Computed values

We ran PET-OMat-S (machine-learned potential) on HfTiAl3C4 (space group P-6m2) (remark: without LO-TO splitting) and found that its highest zone-center phonon is 836 cm-1.
We ran GGA-PBEsol on TaPtAl2 (space group I4/mmm) (remark: without LO-TO splitting) and found that its highest zone-center phonon is 319 cm-1.
When WTiCSi (space group R3m) is calculated with PET-OMAD-S (machine-learned potential) (remark: without LO-TO splitting), the highest zone-center phonon is 706 cm-1.
We ran SevenNet-l3i5 (machine-learned potential) on BaB3C5 (space group Amm2) (remark: without LO-TO splitting) and found that its highest zone-center phonon is 1286 cm-1.
We ran GGA-PBEsol on MoPt2-type VNi2 (uniaxial strain ε = +2% along [100]) (remark: without LO-TO splitting) and found that its highest zone-center phonon is 274 cm-1.
We ran PET-OMat-S (machine-learned potential) on a two-dimensional crystal of WSeTe (remark: without LO-TO splitting) and found that its highest zone-center phonon is 276 cm-1.
We ran EAM (force field) on Co2AgTi (space group P-6m2) (remark: without LO-TO splitting) and found that its highest zone-center phonon is 302 cm-1.
When Ga2Al2PAs3 (space group P-4m2) is calculated with GGA-PBEsol (remark: without LO-TO splitting), the highest zone-center phonon is 417 cm-1.
When HfSO5 (space group Pnma) is calculated with SevenNet-l3i5 (machine-learned potential) (remark: without LO-TO splitting), the highest zone-center phonon is 1147 cm-1.
We ran PET-OMat-S (machine-learned potential) on Ni4AgPdSn2 (space group R3m) (remark: without LO-TO splitting) and found that its highest zone-center phonon is 199 cm-1.
When GeSi7 (space group Cm) (at 1.5 GPa) is calculated with GGA-PBEsol (remark: without LO-TO splitting), the highest zone-center phonon is 509 cm-1.
We ran GGA-PBEsol on Ge5Si3 (space group P3m1) (+3.6% uniaxial strain along [1-100], other dimensions held) (remark: without LO-TO splitting) and found that its highest zone-center phonon is 452 cm-1.
We ran GGA-PBE on ZrGe3O8 (space group P2/m) (remark: without LO-TO splitting) and found that its highest zone-center phonon is 772 cm-1.
When HgInGaTe4 (space group I-4) (+2.25% (001) biaxial strain) is calculated with GGA-PBE (remark: without LO-TO splitting), the highest zone-center phonon is 194 cm-1.
We ran r²SCAN on lanthanum copper oxyselenide (space group P4/nmm) (remark: without LO-TO splitting) and found that its highest zone-center phonon is 445 cm-1.
When V2N (space group I41/amd) is calculated with LDA (remark: without LO-TO splitting), the highest zone-center phonon is 710 cm-1.
We ran vdW-DF-cx on infinite-layer CaCuO2 (remark: without LO-TO splitting) and found that its highest zone-center phonon is 588 cm-1. Experiment gives CaCuO2 (infinite-layer, P4/mmm) a highest zone-centre phonon of 573 cm⁻¹ (film, 300 K, infrared reflectivity).
We ran GGA-PBEsol on In2GaAlP4 (space group Cm) (-3% (001) biaxial strain) (remark: without LO-TO splitting) and found that its highest zone-center phonon is 450 cm-1.
We ran PET-MAD-S 1.6 (machine-learned potential) on BaZrTe3 (space group P63/mmc) (remark: without LO-TO splitting) and found that its highest zone-center phonon is 230 cm-1.
When alpha-lithium iodate (-1% (0001) biaxial strain) is calculated with GGA-PBE (remark: without LO-TO splitting), the highest zone-center phonon is 769 cm-1. When unstrained LiIO3 (P63) is measured, the highest zone-centre phonon is 848 cm⁻¹ (single crystal, E1 polar mode, Raman).
We ran LDA on ordered Ga0.5In0.5Sb (space group P3m1) (remark: without LO-TO splitting) and found that its highest zone-center phonon is 213 cm-1.
We ran SevenNet-0 (machine-learned potential) on 2H-gallium antimonide (uniaxial strain ε = -1.5% along [11-20]) (remark: without LO-TO splitting) and found that its highest zone-center phonon is 184 cm-1. In experiments on unstrained GaSb (zinc blende, F-43m), the highest zone-centre phonon is 225.6 cm⁻¹ (Raman scattering).
We ran MACE-MPA-0 (machine-learned potential) on rock-salt scandium monosulfide (space group Fm-3m) (+2% biaxial strain in (001), no Poisson relaxation) (remark: without LO-TO splitting) and found that its highest zone-center phonon is 282 cm-1.
When CdHgSSe (space group P3m1) (-0.8% uniaxial strain along [0001]) is calculated with Stillinger-Weber (force field) (remark: without LO-TO splitting), the highest zone-center phonon is 346 cm-1.
We ran GGA-PBEsol on a two-dimensional crystal of ScSbSe2Te (remark: without LO-TO splitting) and found that its highest zone-center phonon is 262 cm-1.
When a two-dimensional crystal of ordered WSe1.5S0.5 is calculated with PET-MAD-S 1.6 (machine-learned potential) (remark: without LO-TO splitting), the highest zone-center phonon is 380 cm-1.
We ran PET-OMat-S (machine-learned potential) on rammelsbergite (nickel diarsenide) (uniaxial strain ε = +3.6% along [010]) (remark: without LO-TO splitting) and found that its highest zone-center phonon is 266 cm-1.
When CaCdSn2 (space group P4/mmm) is calculated with GGA-PBE (remark: without LO-TO splitting), the highest zone-center phonon is 188 cm-1.
We ran PBE+D3(BJ) on ZrWAg2S4 (space group P3m1) (remark: without LO-TO splitting) and found that its highest zone-center phonon is 425 cm-1.
We ran GGA-PBE on RuAl2 (space group I4/mmm) (remark: without LO-TO splitting) and found that its highest zone-center phonon is 434 cm-1.
We ran MACE-MPA-0 (machine-learned potential) on KScZr2O6 (space group Amm2) (remark: without LO-TO splitting) and found that its highest zone-center phonon is 772 cm-1.
We ran PET-OMAD-S (machine-learned potential) on SiGe (space group P63mc) (-3% biaxial strain in the (11-20) plane) (remark: without LO-TO splitting) and found that its highest zone-center phonon is 497 cm-1. Measurements on Si0.5Ge0.5 (diamond-type random alloy, Fd-3m) find a highest zone-centre phonon of 490 cm⁻¹ (film, 300 K, Raman scattering).